Simulation summary

At the r2SCAN meta-GGA level, the Zn_Si defect in eulytite (bismuth orthosilicate) (1 in 6) shows a computed largest Eg near the Fermi energy of 4.083 eV and a computed E_LUMO − E_HOMO of 0.000 eV. As measured, undoped Bi4Si3O12 (I-43d) has an optical gap of 4.35 eV (single crystal, transmission cut-off wavelength).

At the HSE06+D3(BJ) level, rhombohedral ordered In0.75Ga0.25Se (space group No. 160) shows a computed largest Eg near the Fermi energy of 0.711 eV and a computed E_LUMO − E_HOMO of 0.711 eV.

At the M06-SX level, a neutral Te interstitial in Li2PdTeO6 (space group R3) (40-atom cell) shows a computed largest Eg near the Fermi energy of 2.464 eV and a computed E_LUMO − E_HOMO of 2.464 eV.

According to r2SCAN0, monoclinic ordered Hf0.25Zr0.75S1.5Se0.5 (space group No. 8) has a computed largest Eg near the Fermi energy of 2.038 eV and a computed E_LUMO − E_HOMO of 2.038 eV.

According to HSE06 hybrid DFT, the Si_As defect in trigonal As2 Cd2 Ra1 (space group No. 164) (8.33% Si) has a computed largest Eg near the Fermi energy of 0.524 eV and a computed E_LUMO − E_HOMO of 0.000 eV.

At the HSE06 hybrid DFT level, rhombohedral ordered Ca2NCl0.5I0.5 (space group No. 166) shows a computed largest Eg near the Fermi energy of 3.380 eV and a computed E_LUMO − E_HOMO of 3.380 eV.

According to DD-PBE0, W3MoSSe7 (space group Pm) has a computed largest Eg near the Fermi energy of 1.347 eV and a computed E_LUMO − E_HOMO of 1.347 eV.

At the optPBE-vdW level, a neutral B-on-Fe antisite in FeB2O4 (space group C2/c) (28-atom cell) (remark: not the ground state; doubtful) shows a computed largest Eg near the Fermi energy of 0.261 eV.

According to DD-RSH-CAM, the As_S defect (site 3 of 4) in orthorhombic Cd7 Pb1 S8 (space group No. 38) (3.12% As) has a computed largest Eg near the Fermi energy of 1.104 eV, a computed E_LUMO − E_HOMO of 1.104 eV, a net magnetic moment of the simulation cell (spin only) of 1 μ_B and a largest local spin magnetic moment μ_spin of 0.208 μ_B.

According to r2SCAN+D3(BJ), the La_V defect in zircon-type scandium vanadate (space group No. 141) (25% La) has a computed largest Eg near the Fermi energy of 1.400 eV and a computed E_LUMO − E_HOMO of 1.400 eV. Experiment gives undoped ScVO4 (I41/amd) an optical gap of 3.49 eV (77 K, lowest band of the luminescence excitation spectrum).

According to r2SCAN meta-GGA, the Cd_In defect (4-fold site) in a sheet of zinc indium sulfide (1 in 8) (remark: doubtful: the moment doesn't fit the electron count, so bands are partly filled on this k-mesh) has a computed largest Eg near the Fermi energy of 1.276 eV and a computed E_LUMO − E_HOMO of 0.000 eV.

At the HSE06 hybrid DFT level, the Ti_Ga defect (site 2 of 2) in triclinic ordered AgCd0.5Zn1.5GaS4 (space group No. 1) (1 in 4) shows a computed largest Eg near the Fermi energy of 1.992 eV, a computed E_LUMO − E_HOMO of 1.992 eV, a net magnetic moment of the simulation cell (spin only) of 1 μ_B and a largest local spin magnetic moment μ_spin of 0.831 μ_B.

According to mBEEF, S substituting for O (site 7 of 9) in La4LuScO9 (space group Cm) (1 in 18) has a computed largest Eg near the Fermi energy of 3.824 eV and a computed E_LUMO − E_HOMO of 3.824 eV.

According to M06-2X, Zn substituting for Cd (site 1 of 4) in Cd6S5Se (space group R3) (1 in 12) has a computed largest Eg near the Fermi energy of 4.466 eV and a computed E_LUMO − E_HOMO of 4.466 eV.

According to DD-RSH-CAM, the Ga_Sn defect in cubic F6 Sn1 Sr1 (space group No. 225) (1 in 4) has a computed largest Eg near the Fermi energy of 6.319 eV, a computed E_LUMO − E_HOMO of 5.811 eV, a net magnetic moment of the simulation cell (spin only) of 1 μ_B and a largest local spin magnetic moment μ_spin of 0.152 μ_B.

According to HSE06 hybrid DFT, Be4CoAl (space group F-43m) has a computed largest Eg near the Fermi energy of 0.651 eV and a computed E_LUMO − E_HOMO of 0.651 eV.

According to r2SCAN meta-GGA, the H_O defect in anatase titanium dioxide (2.78% H) has a computed largest Eg near the Fermi energy of 2.636 eV and a computed E_LUMO − E_HOMO of 0.000 eV. Measurements on undoped TiO2 (anatase, I41/amd) find a band gap of 3.2 eV.

At the HSE06 hybrid DFT level, α-AgGaO2 (space group R-3m) shows a computed largest Eg near the Fermi energy of 2.049 eV and a computed E_LUMO − E_HOMO of 2.049 eV. In experiments on it, the band gap is 2.38 eV (α, delafossite).

At the r2SCAN+rVV10 level, orthorhombic As1 Ca1 P1 Sr1 Zn1 (space group No. 36) shows a computed largest Eg near the Fermi energy of 1.099 eV and a computed E_LUMO − E_HOMO of 1.099 eV.

At the HSE12 level, Al substituting for In (next to 2 P and 2 Sb) in In5PAs2Sb2 (space group Imm2) (10% Al) shows a computed largest Eg near the Fermi energy of 0.771 eV and a computed E_LUMO − E_HOMO of 0.771 eV.

At the r2SCAN meta-GGA level, monoclinic In2 Se3 Sn1 (space group No. 11) shows a computed largest Eg near the Fermi energy of 0.632 eV and a computed E_LUMO − E_HOMO of 0.632 eV.

At the r2SCAN meta-GGA level, a neutral Cs vacancy in CsHF (space group C2/m) (24-atom cell) shows a computed largest Eg near the Fermi energy of 2.792 eV and a computed E_LUMO − E_HOMO of 1.878 eV.

At the HSE06 hybrid DFT level, the In_Hg defect in orthorhombic Cu2 Ge1 Hg1 S2 Se2 (space group No. 42) (1 in 4) shows a computed largest Eg near the Fermi energy of 0.609 eV and a computed E_LUMO − E_HOMO of 0.000 eV.

According to HSE06 hybrid DFT, the As_N defect (site 4 of 4) in orthorhombic Al2 Ga5 N7 (space group No. 44) (7.14% As) has a computed largest Eg near the Fermi energy of 1.900 eV and a computed E_LUMO − E_HOMO of 1.900 eV.